Simulation summary

Q: What does Stillinger-Weber (force field) give for ordered HgS0.5Te0.5 in P3m1 (+1% biaxial strain in the (0001) plane)?
A: The frequency of the lowest Γ-point optical mode (negative values denote imaginary frequencies) is 45.05 cm^-1.

Q: What does DFT-r2SCAN give for YAlS3 in Pm-3m (at 2.5 GPa)?
A: The density of states within about 0.2 eV of the Fermi energy is 0.061 states/eV per atom.

Task: estimate the Stillinger-Weber (force field) result for Zn5Se2Te3 in R3m (+1% biaxial strain in the (10-10) plane).
Answer: cell volume per atom 26.4 Å3/atom

Task: estimate the DFT-PBE result for Pb5SeTe4 in I4/mmm (remark: doubtful: it includes the strain energy of another functional's geometry).
Answer: ΔE_f -0.42 eV per atom

Q: What does DFT (LDA) give for CdZn5STe5 in P3m1?
A: The ΔE_f is -0.30 eV per atom.

Task: estimate the DFT-PBEsol result for AlSc2Ga3N6 in P3m1 (+2% uniaxial strain along [0001]).
Answer: directional harmonic mean hole mass ⟨1/m_h*⟩⁻¹ 0.715 m_e, E_strain 5.349 meV/atom and longitudinal stress in uniaxial tension (+) or compression (−) 8.903 GPa

Q: What does WC give for Al in I-43d?
A: The calculated band gap is 0.00 eV.
When Al (Fm-3m) is measured, the band gap is 0 eV (a metal, no gap).

Task: estimate the DFT-PBEsol result for GaBP2 in P3m1 (-1.6% biaxial strain in the (0001) plane).
Answer: E_strain 6.788 meV/atom and avg. in-plane stress (+ = tension) -4.422 GPa

Task: estimate the DFT-HSE06 result for ordered Mg0.75Cd0.25O in Pm-3m (+2% biaxial strain in the (110) plane).
Answer: calculated smallest valence-to-conduction band gap at the same k-point 4.388 eV

Q: What does DFT-HSE06 give for Sr2NiTeO6 in I4/m (remark: not the ground state)?
A: The largest local magnetic moment (spin contribution) is 1.716 Bohr magnetons.

Q: What does rSCAN give for MoSi3O8 in P-4m2 (at 12 GPa)?
A: The calculated band gap is 0.00 eV.

Q: What does DFT-PBE give for IrPtGeSi in Pm (+0.5% biaxial strain in the (010) plane)?
A: The unit cell dimension a is 5.597 Å, the unit-cell parameter b is 3.619 Å, the c-axis length is 6.204 Å, the ρ is 12.90 g/cm^3, the mean nearest-neighbor separation is 2.456 Å and the shortest center-to-vertex distance in the Ge coordination polyhedron is 2.476 Å.

Task: estimate the MACE-MPA-0 (machine-learned potential) result for SrSnZr2O6 in P4/mmm.
Answer: cell volume per atom 14.7 Å3/atom

Q: What does MACE-MPA-0 (machine-learned potential) give for MnSiCO in Cm (-1.5% biaxial strain in the (001) plane)?
A: The E_strain is 4.908 meV/atom and the avg. in-plane stress (+ = tension) is -4.537 GPa.

Task: estimate the DFT-PBE result for ordered SnS1.25Se0.75 in Cm.
Answer: calculated smallest valence-to-conduction band gap at the same k-point 0.652 eV
In experiments on SnS1.25Se0.75 (alloy, P-3m1), the optical gap is 1.71 eV (300 K, piezoreflectance).

Q: What does DFT-PBEsol give for HfSn2SiO8 in Cmm2 (-0.75% uniaxial strain along [010])?
A: The first-shell Si bond distance (max.) is 1.828 Å and the mean lateral strain ε_lat is 0.073 %.

Task: estimate the MACE-MPA-0 (machine-learned potential) result for ordered Si2.5Ge0.5C2 in I-4m2.
Answer: cell volume per atom 12.2 Å3/atom

Q: What does SevenNet-0 (machine-learned potential) give for Ti2ZrCN2 in I4/mmm (-3% biaxial strain in the (110) plane)?
A: The E_strain is 43.34 meV/atom and the avg. in-plane stress (+ = tension) is -22.62 GPa.

Task: estimate the PBE+D3(BJ) result for SnTiS2Te2 in Pm.
Answer: mean distance d_avg of the 3 nearest atoms from the Ti site 2.384 Å

Task: estimate the HSE06@PBE result for Ga2AlP3 in I-4m2 (-0.75% biaxial strain in the (001) plane).
Answer: calculated smallest valence-to-conduction band gap at the same k-point 2.561 eV

Q: What does DFT-PBEsol give for ZrWTi2C4 in R-3m (-3% biaxial strain in the (0001) plane)?
A: The density of states within about 0.2 eV of the Fermi energy is 0.255 states/eV per atom, the E_strain is 36.16 meV/atom and the avg. in-plane stress (+ = tension) is -18.65 GPa.

Task: estimate the rigid-ion Morse (force field) result for SnGe2O6 in C222.
Answer: cell volume per atom 19.2 Å3/atom

Task: estimate the DFT-PBEsol result for CaHfAl5Sb5 in Cm.
Answer: density of states within about 0.4 eV of the Fermi energy 0.430 states/eV per atom

Task: estimate the PBE+D3(BJ) result for VPt2Se6 in C2/m (-1.5% biaxial strain in the (001) plane).
Answer: density of states within about 0.2 eV of the Fermi energy 0.458 states/eV per atom, DOS spin polarization near E_F 67.10 %, largest local magnetic moment (spin contribution) 1.374 Bohr magnetons, E_strain 4.168 meV/atom and avg. in-plane stress (+ = tension) -2.109 GPa

Task: estimate the DFT-PBE result for β-NiZn in Pm-3m.
Answer: cell volume per atom 12.1 Å3/atom
In the lab, it shows a volume of 12.30 Å³/atom (diffraction).

Q: What does DFT (LDA) give for Fe4Ni in Fmmm (-2% biaxial strain in the (001) plane)?
A: The density of states within about 0.2 eV of the Fermi energy is 0.976 states/eV per atom, the DOS spin polarization near E_F is -2.73 % and the largest local magnetic moment (spin contribution) is 2.457 Bohr magnetons.

Q: What does WC give for VSn2 in P6_222?
A: The density of states within about 0.2 eV of the Fermi energy is 0.636 states/eV per atom, the DOS spin polarization near E_F is 26.29 % and the largest local magnetic moment (spin contribution) is 0.730 Bohr magnetons.

Q: What does DFT-r2SCAN give for CoC in Pnma?
A: The cell volume per atom is 8.3 Å3/atom.

Q: What does DFT-PBEsol give for Hf2WMo3N6 in P3m1 (+1.6% uniaxial strain along [0001])?
A: The cell volume per atom is 10.5 Å3/atom.

Q: What does DFT-PBE give for Li2PbO2 in C2/c?
A: The G_H is 11.11 GPa, the E_Hill is 30.01 GPa, the Poisson's ratio from the Hill-averaged bulk and shear moduli is 0.350, the longitudinal wave speed c_L in a polycrystal is 2.939 km/s and the isotropic aggregate V_S is 1.411 km/s.

Task: estimate the SCAN result for SnGeSi in P3m1.
Answer: cell volume per atom 25.7 Å3/atom

Q: What does DFT-r2SCAN give for NbRe3S4Te4 in R3m?
A: The density of states within about 0.4 eV of the Fermi energy is 0.370 states/eV per atom.